DFT results

We ran DFT (PBEsol) on hexagonal TiPdGe (space group P$\bar{6}$2m) and found that its density of electronic states g(E) within roughly 0.2 eV on either side of the Fermi level is 0.490 states/eV per atom. We ran LDA+U on AgCrO2 (space group C2/m) and found that its highest spin magnetic moment among all atomic sites is 2.862 μB. When cubic Si$_3$C$_5$ (space group P$\bar{4}$3m) (-2.25% (001) biaxial strain, out-of-plane dimension fixed) is calculated with WC (remark: without LO-TO splitting), the ω$_{max}$(Γ) is 939 1/cm. We ran HSE06@PBE on hexagonal gallium(III) nitride (+1.5% shear deformation between [1$\bar{1}$00] and [0001]) and found that its computed min. direct gap is 3.178 eV. Experimentally, unstrained GaN (hexagonal, P63mc) has a band gap of 3.4 eV. We ran DFT (PBE) on monoclinic SnZnTe$_2$ (space group Cm) and found that its bulk modulus B is 34 GPa. We ran DFT (PBEsol) on monoclinic ordered Ga$_{0.5}$Al$_{0.5}$P (space group Cm) and found that its average nearest-neighbor distance at the 4-coordinate Ga site is 2.360 angstrom. When AlB2-type scandium diboride is calculated with MACE-MPA-0 (machine-learned potential), the frequency of the lowest Γ-point optical mode (negative values denote imaginary frequencies) is 374.7 1/cm. We ran DFT (PBE) on Co2Pt2PdNi (space group C2/m) (at 6 GPa) and found that its a-axis length is 8.202 angstrom, its lattice parameter b is 3.782 angstrom, its c-axis length is 5.251 angstrom, its crystallographic density D$_x$ is 14.31 g/cc, its mean nearest-neighbour distance is 2.608 angstrom and its minimum first-shell coordination distance d$_{min}$ of Ni is 2.625 angstrom. When orthorhombic K$_2$Sr$_3$La$_2$O$_7$ (space group Immm) (under uniaxial strain of +2.4% in the [100] direction) is calculated with DFT (PBEsol), the mean atomic volume is 18 Å³ per atom. We ran GW (G0W0 from PBE) on zinc-blende cadmium(II) telluride (under uniaxial strain of +2.4% in the [110] direction) and found that its computed min. direct gap is 1.228 eV. In experiments on unstrained CdTe (F-43m), the band gap is 1.5 eV (bulk). We ran LAK on cubic Ir$_4$Ga$_3$Si (space group Im$\bar{3}$m) and found that its density of electronic states g(E) within roughly 0.2 eV on either side of the Fermi level is 0.722 states/eV per atom. When cubic RuPtMn$_2$ (space group F$\bar{4}$3m) is calculated with DFT (PBEsol) (remark: not the ground state; doubtful), the magnetic moment per atom is 1.1 μ_B/atom. We ran GFN1-xTB (tight binding) on hexagonal MoNbSe$_4$ (space group P$\bar{6}$m2) (biaxially strained by -0.8% in the (0001) plane) and found that its density of electronic states g(E) within roughly 0.2 eV on either side of the Fermi level is 0.795 states/eV per atom, its strain energy is 0.897 meV atom⁻¹ and its average in-plane normal stress (+ tensile, − compressive) is -1.106 GPa. We ran revPBE on tetragonal LiBiZr$_2$O$_6$ (space group P4/mmm) and found that its effective mass of electrons is 0.47 m_0. When a sheet of MoS2 is calculated with PET-MAD-S 1.6 (machine-learned potential), the average in-plane Young's modulus Y$_{2D}$ is 126.7 N/m. When InAs (space group Immm) is calculated with PBE+D3(BJ), the density of electronic states g(E) within roughly 0.4 eV on either side of the Fermi level is 0.541 states/eV per atom. When tetragonal ordered Ta$_{0.5}$Nb$_{0.5}$Co$_3$ (space group P4/mmm) (under uniaxial strain of +4.5% in the [001] direction) is calculated with DFT (PBE), the computed bandgap is 0.0 eV. We ran GFN1-xTB (tight binding) on a sheet of Mo2SeS3 (-1.6% biaxial strain in its plane) (remark: without LO-TO splitting) and found that its ω$_{max}$(Γ) is 404 1/cm. When orthorhombic SrPbTi$_2$O$_6$ (space group Imm2) is calculated with r2SCANh, the computed bandgap is 3.2 eV. Experiment gives Pb0.5Sr0.5TiO3 (alloy) an optical gap of 3.55 eV (film). When monoclinic AuCu$_3$Sn$_4$ (space group C2/m) (biaxially strained by -1.5% in the (001) plane) is calculated with DFT (PBE), the density of electronic states g(E) within roughly 0.2 eV on either side of the Fermi level is 0.308 states/eV per atom, the strain energy is 3.856 meV atom⁻¹ and the average in-plane normal stress (+ tensile, − compressive) is -2.039 GPa. When orthorhombic ordered Mg$_{0.5}$Hg$_{0.5}$F$_2$ (space group Cmmm) (biaxially strained by -0.8% in the (100) plane) is calculated with DFT-LDA, the mean atomic volume is 13 Å³ per atom. When trigonal Pt$_4$Au$_3$Ag$_2$Sn$_3$ (space group P$\bar{3}$m1) (at 9 GPa) is calculated with r2SCAN meta-GGA, the density of electronic states g(E) within roughly 0.4 eV on either side of the Fermi level is 0.354 states/eV per atom. We ran PET-MAD-S 1.6 (machine-learned potential) on cubic dicopper oxide (space group Pn$\bar{3}$m) (biaxially strained by +0.8% in the (110) plane) (remark: without LO-TO splitting) and found that its ω$_{max}$(Γ) is 662 1/cm. Experiment gives unstrained Cu2O (cuprite, Pn-3m) a highest zone-centre phonon of 605 cm⁻¹ (single crystal, infrared reflectance with Kramers-Kronig transformation). When an atomically thin sheet of TaWTe$_4$ is calculated with r2SCAN meta-GGA, the electron work function is 5.0 eV.